DFT results

Calculations on Ge substituting for As in a sheet of BAs (1 in 16) with GGA-PBE yield a calculated widest gap near the Fermi level of 0.531 eV and a calculated gap between filled and empty levels of 0.000 eV. Calculations on the point defect Se(O) in HfO2 (space group P-3m1, trigonal) (1-in-18 replacement) with PBE0@PBE yield a calculated widest gap near the Fermi level of 5.403 eV and a calculated gap between filled and empty levels of 5.403 eV. When undoped HfO2 (monoclinic, P21/c) is measured, the band gap is 6.0 eV (approximate). Calculations on a neutral O vacancy in BeSO4 (space group I-4) (30-atom cell) with GGA-PBE yield a calculated widest gap near the Fermi level of 5.659 eV and a calculated gap between filled and empty levels of 5.659 eV. Calculations on the point defect Ga(i)× in β-Ga2Se3 (30-atom supercell) with GGA-PBEsol yield a calculated widest gap near the Fermi level of 0.807 eV and a calculated gap between filled and empty levels of 0.000 eV. Measurements on undoped Ga2Se3 (β, Cc) find a band gap of 1.98 eV (300 K, indirect, optical absorption). Calculations on MgZnO2 (space group R-3m) (under -1.5% of biaxial strain in the (0001) plane ({111} on the underlying cubic axes)) with revPBE+D3(BJ) yield a calculated widest gap near the Fermi level of 2.680 eV and a calculated gap between filled and empty levels of 2.680 eV. In experiments on Mg0.5Zn0.5O (alloy), the band gap is 4.5 eV (film, metastable solid solution). With GGA-PBE, we obtain for LaGaSc2O6 (space group R3, rhombohedral) a calculated widest gap near the Fermi level of 4.325 eV and a calculated gap between filled and empty levels of 4.325 eV. With PBEsol0, we obtain for HfZr3O8 (space group I-42m, tetragonal) a calculated widest gap near the Fermi level of 6.541 eV and a calculated gap between filled and empty levels of 6.541 eV. Calculations on Ge3Si3N8 (space group P31c, trigonal) with GGA-PBEsol yield a calculated widest gap near the Fermi level of 3.431 eV and a calculated gap between filled and empty levels of 3.431 eV. With GGA-PBE, we obtain for the point defect Hg(Ga) (site 2 of 2) in GaAl2N3 (space group Cm, monoclinic) (1-in-6 replacement) a calculated widest gap near the Fermi level of 2.228 eV and a calculated gap between filled and empty levels of 0.000 eV. In the lab, GaAl2N3 (alloy, P63mc) shows a band gap of 4.87 eV (film, optical transmittance and reflectance). With B3LYP, we obtain for the point defect V(O)× (4-fold site) in tetragonal SrTiO3 (space group I4/mcm, tetragonal) (40-atom supercell) (remark: doubtful: the moment doesn't fit the electron count, so bands are partly filled on this k-mesh) a calculated widest gap near the Fermi level of 2.993 eV, a calculated gap between filled and empty levels of 0.000 eV, a net spin moment of the cell of 0.999 μB and a largest spin moment on one atom of 0.200 μB. As measured, undoped SrTiO3 (perovskite, I4/mcm) has a band gap of 3.26 eV (single crystal, 3 K, optical absorption). With HSE06@PBE, we obtain for the point defect Ga(C) in Cs2PdC2 (space group P-3m1, trigonal) (1-in-12 replacement) (remark: doubtful) a calculated widest gap near the Fermi level of 0.912 eV and a calculated gap between filled and empty levels of 0.912 eV. Calculations on Sb substituting for Si in diamond cubic Si (space group Fd-3m) (1 in 54) with TPSS yield a calculated widest gap near the Fermi level of 0.644 eV and a calculated gap between filled and empty levels of 0.000 eV. Measurements on undoped Si (adamantine, Fd-3m) find a band gap of 1.12 eV (300 K). Calculations on the point defect V(P)× (next to 2 Al and 2 In) in Al3InP2Sb2 (space group P1, triclinic) (32-atom supercell) with GGA-PBEsol yield a calculated widest gap near the Fermi level of 0.239 eV and a calculated gap between filled and empty levels of 0.000 eV. With HSE, we obtain for N substituting for O in CuInO2 (space group P63/mmc) (6.25% N) a calculated widest gap near the Fermi level of 1.690 eV, a calculated gap between filled and empty levels of 0.000 eV and a largest spin moment on one atom of 0.279 μB. With HSE, we obtain for Hf substituting for Zr in cubic BaZrO3 (space group Pm-3m) (1 in 8) a calculated widest gap near the Fermi level of 4.580 eV and a calculated gap between filled and empty levels of 4.580 eV. When undoped BaZrO3 (cubic perovskite, Pm-3m) is measured, the band gap is 4.76 eV (UV-visible transmittance). Calculations on LiAlS2 (space group R3m) with HSE06@PBE yield a calculated widest gap near the Fermi level of 2.746 eV and a calculated gap between filled and empty levels of 2.746 eV.